Computed values

| compound | symmetry | system | theory | remark | result | measured |
|---|---|---|---|---|---|---|
| YNiAs | P63/mmc | - | GGA-PBE | - | calculated energy gap 0.00 eV | - |
| Fe2ThPaN4 | P4/mmm, no. 123 | - | r²SCAN | - | mass per unit volume 10.64 g/cm^3; decomposition energy (negative if stable) 74 meV/atom; atomisation energy per atom 6.27 eV atom⁻¹; density of states at the Fermi energy 0.41 per eV per atom | - |
| V5O4(PO4)2 | P-1, no. 2 | - | r2SCAN+rVV10 | - | site magnetic moment (max.) 1.70 Bohr magnetons; μ_0M_s 0.00 T; FM stabilisation energy against the most favourable competing order -95 meV per magnetic atom | - |
| Co7Pt | P-6m2, no. 187 | - | r²SCAN | - | E_f -0.02 eV atom⁻¹ | - |
| LiNbO3-type ZnSnO3 | R3c | - | r2SCAN+rVV10 | - | mean atomic volume 11.2 Å^3/atom | - |
| Y3Cu3As4 | R-3m | - | r2SCAN+rVV10 | - | magnetization M 0.00 μ_B/atom | - |
| Mn2OTe | P4/mmm, no. 123 | - | r²SCAN | - | mass per unit volume 5.91 g/cm^3; atomisation energy per atom 4.03 eV atom⁻¹ | - |
| LiZn2BO4 | Pmn2_1, no. 31 | - | r²SCAN | - | mass per unit volume 4.65 g/cm^3; atomisation energy per atom 4.85 eV atom⁻¹ | - |
| Mn3Be | Pm-3n, no. 223 | - | r²SCAN | - | mass per unit volume 6.02 g/cm^3; atomisation energy per atom 3.31 eV atom⁻¹; density of states at the Fermi energy 0.582 per eV per atom | - |
| Ba3MnRu2O9 | R-3m, no. 166 | - | r2SCAN+U | - | mass per unit volume 6.56 g/cm^3; decomposition energy (negative if stable) -8 meV/atom; density of states at the Fermi energy 0.14 per eV per atom | - |
| RhIrO4 | Cmmm, no. 65 | - | r²SCAN | the magnetic order is undecided | site magnetic moment (max.) 0.16 Bohr magnetons; μ_0M_s 0.08 T; magnitude of the spin polarisation of the Fermi-level density of states 27 % | - |
| BaFeTeO6 | C2221 | - | r2SCAN+U | the magnetic order is undecided | site magnetic moment (max.) 3.41 Bohr magnetons; μ_0M_s 0.35 T; FM stabilisation energy against the most favourable competing order 0.0 meV per magnetic atom | - |
| Gd7Rh3 | P63mc | - | r²SCAN | - | mass per unit volume 8.88 g/cm^3; decomposition energy (negative if stable) -11 meV/atom; atomisation energy per atom 5.01 eV atom⁻¹; density of states at the Fermi energy 0.78 per eV per atom | - |
| Na2BeSnS4 | I-4 | - | r2SCAN+rVV10 | - | E_f -1.04 eV atom⁻¹ | - |
| Sr3Sc2O5Cl2 | I4/mmm | - | r2SCAN+rVV10 | - | mass per unit volume 4.25 g/cm^3; decomposition energy (negative if stable) -2 meV/atom; atomisation energy per atom 6.03 eV atom⁻¹ | - |
| PO2Br | P41 | - | r2SCAN+rVV10 | - | mean atomic volume 17.9 Å^3/atom | - |
| MnReF6 | C2/m | - | r2SCAN+U | - | magnetization M 0.25 μ_B/atom | - |
| HfZrO2F4 | Imm2, no. 44 | - | r²SCAN | - | E_f -3.90 eV atom⁻¹ | - |
| Nb2IrZn3 | P63/mmc | - | r²SCAN | - | E_f -0.31 eV atom⁻¹ | - |
| Th3Ti2SiO12 | C2/c, no. 15 | - | r²SCAN | - | magnetization M 0.00 μ_B/atom | - |
| BaGa2SnSe6 | P1, no. 1 | - | r2SCAN+rVV10 | - | decomposition energy (negative if stable) 27 meV/atom | - |
| CdGa2SiAs4 | I-42m, no. 121 | - | r2SCAN+rVV10 | - | mass per unit volume 5.21 g/cm^3; decomposition energy (negative if stable) 11 meV/atom; atomisation energy per atom 3.36 eV atom⁻¹ | - |
| Hg2TiI6 | P-1, no. 2 | - | vdW-DF3-opt2 | - | magnetization M 0.00 μ_B/atom | - |
| CrFeAs | P-62m, no. 189 | - | r²SCAN | - | site magnetic moment (max.) 3.45 Bohr magnetons; μ_0M_s 0.31 T; magnitude of the spin polarisation of the Fermi-level density of states 60 %; FM stabilisation energy against the most favourable competing order -109 meV per magnetic atom | ordered moment 1.38 μB (single crystal, for Cr, 2.5 K, single-crystal neutron diffraction) |
| CeAu4Bi | F-43m, no. 216 | - | r²SCAN | - | mean atomic volume 21.9 Å^3/atom | - |
| CrVI4 | Imma | - | r2SCAN+rVV10 | - | mean atomic volume 32.4 Å^3/atom | - |
| Na3As | P63cm | start: r²SCAN | G0W0 from r2SCAN | - | minimum over k of Ec(k) − Ev(k) in r2SCAN-based G0W0 1.13 eV; smallest vertical gap minus band gap by single-shot GW on r2SCAN orbitals 0.00 eV | - |
| ordered CoI0.75Br2.25 | R-3, no. 148 | - | HSE | - | calculated direct gap Eg^dir 2.23 eV; calculated Eg^SOC 1.90 eV | - |
| Zn2Al2TaN5 | Cc | - | r²SCAN | - | magnetization M 0.00 μ_B/atom | - |
| NeTl2Ca3O4 | P-3m1, no. 164 | - | r2SCAN+rVV10 | - | mean atomic volume 17.6 Å^3/atom | - |
| Fe2(OH)3Cl | Pm | - | r2SCAN+rVV10 | - | E_f -1.16 eV atom⁻¹ | - |
| HoLuS3 | R32 | - | HSE | 4f levels left out | calculated energy gap 3.30 eV | - |